* LiEuPSe₄ in Ama2, no. 40: HSE06 computed least direct gap 1.75 eV [experiment: optical gap = 2.0 eV (at an unstated temperature)]